Simulation summary

1. Gd2BiO2 (I4/mmm), +1% isotropic strain within the (001) plane: DFT-PBEsol volume 20.5 Å³ per atom
2. Ag2InGaS4 (I-4): DFT-PBEsol volume 22.4 Å³ per atom
3. Co3IrGeSi3 (R3): DFT-PBEsol volume 11.6 Å³ per atom
4. Ag3AuSe2 (R32), uniaxial strain ε = +2% along [11-20]: PET-MAD-S 1.6 (machine-learned potential) volume 22.5 Å³ per atom; vs measured: unstrained Ag3AuSe2 (I4132): volume = 20.62 Å³/atom (diffraction)
5. Fr6O2IBr (P-6m2): DFT-r2SCAN volume 42.3 Å³ per atom
6. Cd2HgBe2Te5 (R3m): SevenNet-0+D3(BJ) (machine-learned potential) volume 28.9 Å³ per atom
7. TaNbWZn (I4/mmm): N12 volume 16.2 Å³ per atom
8. Ga3NPAs (Cm): DFT-HSE06 volume 17.6 Å³ per atom
9. CaMgLi (I4mm): SCAN volume 27.3 Å³ per atom
10. rock-salt SrO, +0.8% isotropic strain within the (001) plane: PET-OMat-S (machine-learned potential) volume 17.8 Å³ per atom; vs measured: unstrained SrO (Fm-3m): volume = 17.01 Å³/atom (diffraction)
11. ScCuS2 (P-42_1m): PET-OMAD-S (machine-learned potential) volume 17.0 Å³ per atom; vs measured: ScCuS2 (P3m1): volume = 18.40 Å³/atom (diffraction)
12. He (Pm-3n): DFT (LDA) volume 10.7 Å³ per atom
13. Ca4NSbTe (Cmcm): PET-OMat-S (machine-learned potential) volume 26.4 Å³ per atom
14. ZrN (P-62m): r2SCAN+rVV10 volume 13.1 Å³ per atom; vs measured: ZrN (Fm-3m): volume = 11.99 Å³/atom (diffraction)
15. WCo4Al3 (I4/mmm): DFT-HSE06 volume 12.1 Å³ per atom
16. Sr3CaN2Br2 (R-3m): DFT-r2SCAN volume 23.4 Å³ per atom
17. bct Si (I4/mmm), at 2 GPa: r2SCAN+rVV10 volume 20.7 Å³ per atom; vs measured: Si (Fd-3m) at ambient pressure: volume = 20.02 Å³/atom (diffraction)
18. Mg3Hf3Ni5Pd (Cmm2): DFT-r2SCAN volume 15.6 Å³ per atom
19. 2H-SnS2 (P-3m1), -3% isotropic strain within the (0001) plane: r2SCAN+D3(BJ) volume 22.1 Å³ per atom
20. cubic Cs2AgBiCl6, -0.8% isotropic strain within the (001) plane: mBEEF volume 32.6 Å³ per atom; vs measured: unstrained Cs2AgBiCl6 (Fm-3m): volume = 31.43 Å³/atom (293 K, diffraction)
21. CsZn4P2As (P4/mmm): DFT-r2SCAN volume 22.1 Å³ per atom
22. NiCu2 (I4/mmm), uniaxial strain ε = -0.8% along [110]: DFT-r2SCAN volume 11.0 Å³ per atom
23. ScPdSn (P6_3mc): PET-MAD-S 1.6 (machine-learned potential) volume 20.0 Å³ per atom
24. Sr3PbTe4 (P4/mmm): DFT-r2SCAN volume 37.1 Å³ per atom